Simulation summary

| Formula | Space group | Theory | Remark | Elastic Debye temperature [K] | experimental value |
|---|---|---|---|---|---|
| In3P2As | C222 | PET-MAD-S 1.6 (machine-learned potential) | - | 262.0 | - |
| WZ AlAs | - | PBE | - | 378.2 | AlAs (sphalerite, F-43m): Debye temperature 417 K |
| Na2ZnHfO4 | C2/m | PBEsol | - | 440.0 | - |
| In3Ga2AlN6 | Cm, monoclinic | SevenNet-0 (machine-learned potential) | - | 461.9 | - |
| lonsdaleite (C) | P63/mmc | PBEsol | - | 2240 | C (diamond, Fd-3m): Debye temperature 1860 K |
| CdAl2 | P-3m1 | LDA | - | 221.9 | - |
| CrTaO4 | Cmmm, orthorhombic | PBE | - | 555.5 | - |
| AgPAsI | Pmm2, orthorhombic | PET-OMAD-S (machine-learned potential) | doubtful: it relaxed to a cell whose proportions differ from the given one's by over 8% | 176.8 | - |
| In2Ga2N3As | Pm | PBE | - | 371.9 | - |
| RhRuZn2 | Fm-3m, cubic | PBE | - | 344.0 | - |
| PtAs2 | C2/c, monoclinic | LDA | - | 291.6 | PtAs2 (Pa-3): Debye temperature 325 K (approximate) |
| B3P2As | Cm, monoclinic | GFN1-xTB (tight binding) | - | 845.1 | - |
| SnS | Pnma | LDA | - | 255.6 | Debye temperature 270 K (orthorhombic, 80 K) |
| InAl2Sb3 | I-4m2, tetragonal | LDA | - | 254.7 | - |
| MgGeN2 | R-3m, rhombohedral | PBEsol | - | 819.9 | - |
| Li2S | P6_3/mmc, hexagonal | WC | - | 500.0 | - |
| InGaAlAs3 | P3m1, trigonal | r2SCAN | - | 319.0 | - |
| hcp Li | P6_3/mmc, hexagonal | PET-OMat-S (machine-learned potential) | - | 337.3 | Debye temperature 355 K (hcp, calorimetric, low-temperature limit) |
| TiNb2TaC4 | P2/m, monoclinic | PBEsol | - | 736.9 | - |
| In4Te5O | Cm | PBEsol | - | 142.2 | - |
| WS2 | Pa-3 | LDA | - | 356.0 | WS2 (2M (monoclinic, 1T' layers), C2/m): Debye temperature 213.4 K (powder, calorimetric, heat capacity) |
| SnGe3Si2N8 | Pm, monoclinic | MACE-MPA-0 (machine-learned potential) | - | 513.5 | - |
| InGa3As4 | Cm | PBEsol | doubtful | 295.0 | - |
| hexagonal MoP | - | PBE | - | 585.7 | Debye temperature 573 K (hexagonal WC-type, single crystal, calorimetric, specific heat) |